Simulation summary

PET-OMat-S (machine-learned potential) run on Ag2CoSiTe4 (I-4) (remark: not the ground state) finished: elastic tensor component C44 = 17.92 GPa, polycrystalline Poisson's ratio ν (Hill average) = 0.367, longitudinal wave velocity of the polycrystalline aggregate = 3.299 km/s, vt (polycrystal) = 1.514 km/s, Debye temperature from elastic constants = 164.1 K
WC run on Mn12Si5 (R32) (remark: doubtful: it includes the strain energy of another functional's geometry) finished: ΔEf = -0.11 eV/atom
HSE03 run on CdSnBr6 (R-3) finished: calculated band-gap energy = 1.76 eV
rVV10 run on pentacene (C22H14) (P-1) (remark: doubtful: the cell isn't fully relaxed) finished: atomic volume = 9.1 Å³/atom; vs lab value: volume = 9.94 Å³/atom (200 K, diffraction)
GW (G0W0@HSE06) run on BiSbO2Se (Cmmm), -0.75% biaxial strain parallel to (001) finished: calculated Eg^dir = 1.677 eV
GGA-PBEsol run on Fe3In2Si4 (Cmcm) finished: lowest zone-center optical phonon frequency (negative if imaginary) = 78.52 1/cm
vdW-DF-C09 run on carbon diselenide (CSe2) (Pa-3) (remark: doubtful: it includes the strain energy of another functional's geometry) finished: total-energy difference E − E_R-3c = 611.0 meV atom⁻¹
GGA-PBEsol run on ordered Zr0.75Ti0.25O2 (I-42m) finished: mh* (harmonic average over directions) = 1.583 m_0
optPBE-vdW run on chromium (Cr) (Im-3m), +4.5% shear, axes [001] and [110] finished: electronic DOS in a window of about ±0.2 eV centered on the Fermi energy = 0.738 states/eV per atom, Fermi velocity averaged over the Fermi surface = 5.140 10⁵ m/s, strain-induced change in total energy = 6.838 meV atom⁻¹, shearing stress (τ) = 4.315 GPa
HISS run on Ni2AgCu5 (Pmm2), -2% uniaxial strain along [100] finished: calculated band-gap energy = 0.00 eV
r²SCAN run on ZrCo4Cu (F-43m), tetrahedral spin order finished: net spin moment = 0.00 Bohr magnetons per atom
LDA run on Ba2NCl (R-3m) finished: mh* (harmonic average over directions) = 1.680 m_0
GGA-PBEsol run on wurtzite-stannite CZTS, 12 GPa finished: atomic volume = 17.3 Å³/atom; vs lab value: Cu2ZnSnS4 (I-4) at ambient pressure: volume = 20.02 Å³/atom (293 K, diffraction)
SCAN run on Sr2CdSeO6 (Fm-3m) finished: mh* (harmonic average over directions) = 1.273 m_0
BEEF-vdW run on ordered TiFeRhGa0.5Al0.5 (P-4m2), +4.5% shear, axes [100] and [001] finished: calculated band-gap energy = 0.00 eV
HSE run on BiInSb2Te6 (C2), C2-type order, 58% pairs of dissimilar atoms finished: calculated band-gap energy = 0.00 eV